r²SCAN predicts that α-potassium acid fluoride has a static dielectric constant κ of 6.1.
PBEsol predicts that orthorhombic barium indium oxide (ε_[100] = +1.2%, uniaxial) (remark: doubtful) has a static dielectric constant κ of 15.9.
PBEsol gives rock-salt strontium monoxide in Fm-3m, cubic ([111] axis strained by -2.4%, remaining dimensions unchanged) a static dielectric constant κ of 17.8. Experimentally, unstrained SrO (Fm-3m) has a static permittivity of 13.
r²SCAN predicts that ordered Mg0.25Cd0.25Zn0.5S in I-42m, tetragonal has a static dielectric constant κ of 8.1.
PBEsol predicts that InBiSb2O6 in Pc has a static dielectric constant κ of 16.4.
PBEsol gives RbHI2 in I4/mcm, tetragonal (constrained to the CsHI2 lattice) a static dielectric constant κ of 10.3.
r²SCAN predicts that wurtzite gallium monophosphide has a static dielectric constant κ of 11.1. When GaP (cubic, F-43m) is measured, the static permittivity is 11.1.
PBEsol gives Cs2PbZn2Se4 in C2/m (on the lattice of Cs2PbZn2S4) a static dielectric constant κ of 14.2.
r²SCAN gives ordered ZnS0.5Se0.5 in I-42d, tetragonal a static dielectric constant κ of 9.0.
PBEsol gives MgBaOS in P63mc, hexagonal (constrained to the BaCdOS lattice) a static dielectric constant κ of 10.7.
PBEsol+D3(BJ) gives Bi2Ca4O in I4/mmm, tetragonal ([100]–[001] shear strain: +4.5%) (remark: doubtful) a static dielectric constant κ of 26.5.
PBEsol gives Ba2ZnO3 in C2/c a static dielectric constant κ of 19.9.
r²SCAN gives BiScO3 in Cc, monoclinic (+3% (100) biaxial strain) a static dielectric constant κ of 34.0.
r²SCAN predicts that HfBa2S4 in I4/mmm, tetragonal (-0.75% (001) biaxial strain) has a static dielectric constant κ of 28.6.
PBEsol predicts that LiCuSc2Se4 in I-42m (+3.6% shear strain between [100] and [001]) has a static dielectric constant κ of 9.8.
PBEsol gives ordered In0.2Sc0.2Al0.6N in R3m, rhombohedral (ε_[0001] = -1.2%, uniaxial) a static dielectric constant κ of 10.6.
r²SCAN gives MgTe in P42/mnm (at 1 GPa) a static dielectric constant κ of 7.0. Measurements on MgTe (β, wurtzite, P63mc) at ambient pressure find a static permittivity of 6.1.
PBEsol predicts that MgMoN2 in P63/mmc (+4.5% biaxial strain in the (10-10) plane) has a static dielectric constant κ of 18.0.
PBEsol gives AgYTe2 in P-421m, tetragonal (remark: doubtful) a static dielectric constant κ of 19.0.
PBEsol predicts that BeSr3N2O in P4/mmm, tetragonal (remark: doubtful) has a static dielectric constant κ of 20.0.
PBEsol gives gallium monosulfide in Pnnm, orthorhombic a static dielectric constant κ of 11.3. Experimentally, GaS (P63/mmc) has a static permittivity of 8.63 (average over crystal directions).
PBEsol gives ordered Mg0.2Cd0.8Te in I-4, tetragonal (remark: doubtful) a static dielectric constant κ of 10.8.
PBEsol gives Zn3BeS4 in P-43m, cubic a static dielectric constant κ of 8.7.
PBEsol predicts that NaK2Sb in F-43m, cubic (remark: doubtful) has a static dielectric constant κ of 16.8.
r2SCAN+D3(BJ)-ATM predicts that LiScBa2O4 in P4/mmm, tetragonal has a static dielectric constant κ of 21.4.
r²SCAN predicts that CdK2SiO4 in I-4, tetragonal has a static dielectric constant κ of 14.4.
PBEsol gives Sr2B2S5 in P1, triclinic a static dielectric constant κ of 7.8.
SOGGA predicts that CaCsH2F in P4/mmm, tetragonal has a static dielectric constant κ of 9.4.
PBEsol predicts that In2YNaBr6 in R3, rhombohedral has a static dielectric constant κ of 12.4.
PBEsol gives 2H-carborundum in P63mc, hexagonal (+0.8% (11-20) biaxial strain) a static dielectric constant κ of 10.7. Experimentally, unstrained SiC (hexagonal (α), P63mc) has a static permittivity of 10.
r²SCAN predicts that Pb3Ca2O8 in C2/m, monoclinic (under 10 GPa pressure) has a static dielectric constant κ of 10.0.
r²SCAN predicts that ScKRbF5 in Pmmm, orthorhombic has a static dielectric constant κ of 9.5.